Simulation summary

Q: What does DD-r²SCANH with spin-orbit coupling give for rhombohedral BaTiO3 (R3m)?
A: The computed band gap is 4.5 eV.
When BaTiO3 (P4mm) is measured, the band gap is 3.05 eV (approximate value).

Task: estimate the r2SCAN meta-GGA result for CsGaO2 (I-42d).
Answer: computed band gap 3.9 eV

Task: estimate the HSE06 hybrid DFT result for CsCuO (Cmcm).
Answer: computed band gap 2.3 eV

Task: estimate the HSE06 hybrid DFT result for BiSeI (Pmmn).
Answer: computed band gap 1.3 eV
When BiSeI (SbSI type, Pnma) is measured, the band gap is 1.32 eV.

Task: estimate the r2SCAN meta-GGA result for LiAuGa (F-43m).
Answer: computed band gap 0.0 eV

Q: What does HSE06 hybrid DFT give for BaHf(BO3)2 (R-3)?
A: The computed band gap is 6.6 eV.

Q: What does HSE06 hybrid DFT give for Dy2MgO2Cl4 (P-4m2) (remark: 4f levels left out)?
A: The computed band gap is 5.9 eV.

Q: What does HSE06 hybrid DFT give for CoAlV2O8 (P2)?
A: The computed band gap is 2.3 eV.

Task: estimate the HSE06 hybrid DFT result for SrBiO2Cl (Cmcm).
Answer: computed band gap 4.5 eV
As measured, it has a band gap of 3.5 eV (powder).

Q: What does r²SCAN+rVV10 give for Mg3NF3 (Pm-3m)?
A: The computed band gap is 4.5 eV.

Task: estimate the DD-RSH-CAM with spin-orbit coupling result for HfNI (Pmmn).
Answer: computed band gap 3.0 eV

Q: What does G0W0 with spin-orbit coupling give for orthorhombic CsSnBr3?
A: The computed band gap is 1.5 eV.

Q: What does r2SCAN meta-GGA give for Ba4BeO3Te2 (P63/mmc)?
A: The computed band gap is 2.7 eV.

Q: What does r2SCAN meta-GGA give for La2SnPo (R-3m) (no spin)?
A: The computed band gap is 0.0 eV.

Q: What does HSE06 hybrid DFT give for KBa2NH2 (P-3m1)?
A: The computed band gap is 2.2 eV.

Q: What does r²SCAN+rVV10 give for LiNd3SiSe4S3 (P63) (remark: 4f levels left out)?
A: The computed band gap is 2.7 eV.

Task: estimate the r2SCAN meta-GGA result for Be4B2C (P-3m1).
Answer: computed band gap 0.0 eV

Q: What does HSE06 hybrid DFT give for K4Sn5 (I4mm)?
A: The computed band gap is 0.3 eV.

Q: What does HSE06 hybrid DFT give for SrCaPb (Pnma)?
A: The computed band gap is 0.6 eV.

Q: What does r2SCAN meta-GGA give for Zr3AlC (Cmcm)?
A: The computed band gap is 0.0 eV.

Task: estimate the r2SCAN meta-GGA result for KSnAs (P63mc).
Answer: computed band gap 0.7 eV
Experiment gives it a band gap of 0.65 eV (powder, diffuse reflectance).

Q: What does optB86b-vdW give for Ba3O(OH)4 (P-3m1)?
A: The computed band gap is 3.0 eV.

Q: What does DFT (PBEsol) give for AuCu3-type LaBi3?
A: The computed band gap is 0.0 eV.

Q: What does r²SCAN+rVV10 give for Rb6O2Te (P-31m)?
A: The computed band gap is 1.1 eV.